First-principles data

Q: What does HSE06 give for LaWN$_3$ (lanthanum tungsten nitride) in R3c, rhombohedral?
A: The theoretical E$_g$ is 2.0 eV.
In the lab, it shows a band gap of 1.2 eV (powder).

Task: estimate the r²SCAN result for ordered Cd$_{0.8}$Zn$_{0.2}$Se in R3m, rhombohedral.
Answer: theoretical E$_g$ 1.1 eV

Task: estimate the HSE06 result for LaPr$_7$Nb$_8$O$_{32}$ in C2, monoclinic (remark: 4f levels left out).
Answer: theoretical E$_g$ 5.3 eV

Task: estimate the r²SCAN result for SrCu$_2$Al$_3$ in Cmcm, orthorhombic.
Answer: theoretical E$_g$ 0.0 eV

Task: estimate the r2SCAN+rVV10 result for HfTeO$_5$ in Cc, monoclinic.
Answer: theoretical E$_g$ 2.1 eV

Q: What does HSE06 give for SrGa2S4 in Cccm?
A: The theoretical E$_g$ is 3.9 eV.
Experimentally, SrGa2S4 (orthorhombic, Fddd) has a band gap of 4.4 eV.

Task: estimate the r²SCAN result for FeIn2 in P4/mmm.
Answer: theoretical E$_g$ 0.0 eV

Task: estimate the HSE06+D3 result for wurtzite InP in P63mc.
Answer: theoretical E$_g$ 1.7 eV
Experimentally, InP (P63mc) has a band gap of 1.42 eV (nanostructure, 300 K, photoluminescence).

Q: What does an optimally tuned hybrid with spin-orbit coupling give for Mg2CdWO6 in R3?
A: The theoretical E$_g$ is 4.9 eV.

Q: What does HSE06 give for La$_2$Si$_3$O$_9$ in C2/c, monoclinic?
A: The theoretical E$_g$ is 6.9 eV.

Q: What does HSE06 give for chalcopyrite silver gallium selenide?
A: The theoretical E$_g$ is 1.4 eV.
As measured, it has a band gap of 1.79 eV.

Q: What does HSE06 give for hexagonal HoInO$_3$ (remark: 4f levels left out)?
A: The theoretical E$_g$ is 3.5 eV.

Task: estimate the GW (G0W0 from r2SCAN) result for ScB$_3$O$_6$ in C2, monoclinic (start: r²SCAN).
Answer: theoretical E$_g$ 8.2 eV

Q: What does HSE06 give for CdZn$_7$P$_8$Se$_8$S$_{16}$ in C2, monoclinic?
A: The theoretical E$_g$ is 2.8 eV.

Task: estimate the HSE06 result for Sr$_2$Hf$_7$O$_{16}$ in R$\bar{3}$, rhombohedral.
Answer: theoretical E$_g$ 6.2 eV

Task: estimate the HSE06 result for Gd$_7$InMo$_{12}$O$_{48}$ in Cm, monoclinic.
Answer: theoretical E$_g$ 5.0 eV

Task: estimate the r²SCAN result for Mn$_{11}$Sb$_8$ in Pmn2$_1$, orthorhombic.
Answer: theoretical E$_g$ 0.0 eV

Task: estimate the HSEsol result for BaAgSF in P4/nmm, tetragonal.
Answer: theoretical E$_g$ 2.5 eV

Task: estimate the r²SCAN result for BaSi$_7$P$_{10}$ in P1, triclinic.
Answer: theoretical E$_g$ 1.0 eV

Task: estimate the r2SCAN+rVV10 result for TiTa$_2$C in Cmmm, orthorhombic.
Answer: theoretical E$_g$ 0.0 eV

Task: estimate the HSE06 result for Sb$_{10}$Se$_3$ in R$\bar{3}$m, rhombohedral.
Answer: theoretical E$_g$ 0.0 eV

Q: What does HSE06 give for Hg$_3$BeTe$_4$ in I$\bar{4}$2m, tetragonal?
A: The theoretical E$_g$ is 0.8 eV.

Q: What does r2SCAN+D4 give for Bi$_3$Te$_4$ in R$\bar{3}$m, rhombohedral?
A: The theoretical E$_g$ is 0.0 eV.

Task: estimate the DD-r2SCANH with spin-orbit coupling result for CsNa$_3$Li$_{12}$Si$_4$O$_{16}$ in I4/m, tetragonal.
Answer: theoretical E$_g$ 8.9 eV

Q: What does HSE06 give for Ba$_2$InO$_3$F in P4/nmm, tetragonal?
A: The theoretical E$_g$ is 3.6 eV.
Experiment gives it a band gap of 4.28 eV (powder, diffuse reflectance).

Q: What does HSE06 give for Ba$_{24}$CoMo$_7$O$_{48}$ in P$\bar{1}$, triclinic?
A: The theoretical E$_g$ is 1.1 eV.

Task: estimate the GW (G0W0 from r2SCAN) result for V2O5 in Pnma.
Answer: theoretical E$_g$ 3.7 eV
In experiments on V2O5 (phase not stated), the optical gap is 2.2 eV (undoped).

Q: What does HSE06 give for Bi$_2$PdO$_4$ in P4/ncc, tetragonal?
A: The theoretical E$_g$ is 1.5 eV.

Q: What does HSE06 give for CuHg$_2$InS$_4$ in I$\bar{4}$, tetragonal?
A: The theoretical E$_g$ is 0.7 eV.

Q: What does HSE06 give for Fe(N$_2$H$_5$)$_2$(SO$_4$)$_2$ (iron(II) hydrazinium sulfate) in P$\bar{1}$, triclinic?
A: The theoretical E$_g$ is 4.2 eV.

Task: estimate the HSE06 result for chalcopyrite magnesium germanium arsenide.
Answer: theoretical E$_g$ 1.6 eV

Q: What does LDA give for YNi4As2 in P42/mnm?
A: The theoretical E$_g$ is 0.0 eV.